Calculated properties

In$_{4}$PAsSb$_{2}$ (space group R3m); DFT (PBEsol); lowest optical phonon at the zone centre (negative if imaginary) 27.44 cm⁻¹
SnPbGa$_{2}$P$_{2}$As$_{2}$ (space group Cm); PET-MAD-S 1.6 (machine-learned potential); lowest optical phonon at the zone centre (negative if imaginary) 17.57 cm⁻¹
AlGa2N3 (space group Imm2), +1.5% biaxial strain in the (001) plane, other dimensions held; DFT (PBEsol); lowest optical phonon at the zone centre (negative if imaginary) 174.8 cm⁻¹; mean electronic relative permittivity 5.569; long-wavelength refractive index (mean over directions) 2.360
Ga$_{2}$SeS (space group P-3m1); PBE+D3(BJ); lowest optical phonon at the zone centre (negative if imaginary) 23.64 cm⁻¹
GeSi$_{3}$ (space group P3m1); PET-OMat-S (machine-learned potential); lowest optical phonon at the zone centre (negative if imaginary) 92.58 cm⁻¹
Ba$_{3}$ZrNbSnO$_{9}$ (space group Amm2); MACE-MPA-0 (machine-learned potential); lowest optical phonon at the zone centre (negative if imaginary) 60.74 cm⁻¹
LiCl (space group P63mc), +1.5% shear strain between [0001] and [11-20]; DFT (PBEsol); lowest optical phonon at the zone centre (negative if imaginary) 72.56 cm⁻¹; mean electronic relative permittivity 2.540; long-wavelength refractive index (mean over directions) 1.594; vs experiment: unstrained LiCl (Fm-3m): electronic permittivity = 2.78, refractive index = 1.662 (at 589 nm, 298 K)
ZrNCl, sheet, +2.4% biaxial strain in its plane; WC; lowest optical phonon at the zone centre (negative if imaginary) 70.30 cm⁻¹
Al3As2Sb (space group P3m1), +0.75% uniaxial strain along [0001]; DFT (PBEsol); lowest optical phonon at the zone centre (negative if imaginary) 50.88 cm⁻¹
Al6N5P (space group P3m1); PET-OMAD-S (machine-learned potential); lowest optical phonon at the zone centre (negative if imaginary) 88.40 cm⁻¹
NiCu2Li (space group P4/mmm); PET-OMat-S (machine-learned potential); lowest optical phonon at the zone centre (negative if imaginary) 167.3 cm⁻¹
NiCuAl$_{2}$ (space group Cmmm); SevenNet-l3i5 (machine-learned potential); lowest optical phonon at the zone centre (negative if imaginary) -72.32 cm⁻¹
rock-salt YAs, uniaxial strain ∥ [001]: -2.25%; DFT (PBEsol); lowest optical phonon at the zone centre (negative if imaginary) 185.9 cm⁻¹
β-Si3N4 (space group P63/m), started as P63/m; DFT (PBEsol); lowest optical phonon at the zone centre (negative if imaginary) 174.1 cm⁻¹; mean electronic relative permittivity 4.317; vs experiment: electronic permittivity = 4
Nb$_{3}$ZrN$_{4}$ (space group C2/m); PET-MAD-S 1.6 (machine-learned potential); lowest optical phonon at the zone centre (negative if imaginary) -150.8 cm⁻¹
In$_{3}$P$_{2}$As (space group Pmm2); GFN1-xTB (tight binding); lowest optical phonon at the zone centre (negative if imaginary) 33.61 cm⁻¹